Simulation summary

compound, space group, system, method, remark, result, observed
BiSbTe2Se, -, free-standing 2D crystal, PBE0@PBE, -, computed widest gap near the Fermi level 1.659 eV; computed gap between filled and empty levels 1.659 eV, -
RbKAgP, P21/m, -, DFT (r2SCAN), -, computed widest gap near the Fermi level 1.457 eV; computed gap between filled and empty levels 1.457 eV, -
Ba3Y4O9, R3, "Ta substituting for Y (site 4 of 4), 25% Ta", PBEsol0, -, computed widest gap near the Fermi level 4.132 eV, "undoped Ba3Y4O9 (R3): band gap = 5.59 eV (powder, diffuse reflectance)"
Sn3GeSi8, P3m1, -, HISS, -, computed widest gap near the Fermi level 0.728 eV; computed gap between filled and empty levels 0.728 eV, -
titanium disulfide (TiS2), I41/amd, -, LC-ωPBE, doubtful, computed widest gap near the Fermi level 4.336 eV; computed gap between filled and empty levels 4.336 eV, "TiS2 (C6, P-3m1): optical gap = 0.7 eV (298 K, Ti1+xS2, x near 0)"
Ag2CuPSe4, I-4, "substitutional Si on the P site, 1/5 substitution", MGGAC, -, computed widest gap near the Fermi level 1.170 eV; computed gap between filled and empty levels 0.000 eV, -
tetragonal potassium niobate, -, "substitutional Cr on the Nb site, with 25% chromium", hybrid DFT (HSE06), -, computed widest gap near the Fermi level 1.909 eV; computed gap between filled and empty levels 1.909 eV; net spin moment of the cell 1 μB; largest spin moment on one atom 1.094 μB, -
hexagonal BaTiO3, P63/mmc, "Br substituting for O (site 1 of 2), 1 in 18", hybrid DFT (HSE06), "doubtful: a missing or small moment may come from starting with too little spin, or none", computed widest gap near the Fermi level 2.983 eV, "undoped BaTiO3 (tetragonal, P4mm): band gap = 3.2 eV (approximate)"
brownmillerite-type dicalcium aluminate, -, -, DD-r²SCANH, -, computed widest gap near the Fermi level 6.967 eV; computed gap between filled and empty levels 6.967 eV, -
chalcopyrite AgAlS2, I-42d, "Sb substituting for S, 1 in 16", hybrid DFT (HSE06), -, computed widest gap near the Fermi level 1.050 eV; computed gap between filled and empty levels 0.860 eV; net spin moment of the cell 1 μB; largest spin moment on one atom 0.422 μB, "undoped AgAlS2 (chalcopyrite, I-42d): band gap = 3.13 eV"
zinc oxide (ZnO), -, "substitutional Sc on the Zn site, 1/18 substitution", hybrid DFT (HSE06), -, computed widest gap near the Fermi level 2.405 eV; computed gap between filled and empty levels 0.000 eV, "undoped ZnO (hexagonal, P63mc): band gap = 3.3 eV"
AsP, -, "substitutional Pb on the As site in a sheet, 1/16 substitution", hybrid DFT (HSE06), "doubtful: a missing or small moment may come from starting with too little spin, or none", computed widest gap near the Fermi level 1.768 eV; computed gap between filled and empty levels 0.000 eV, -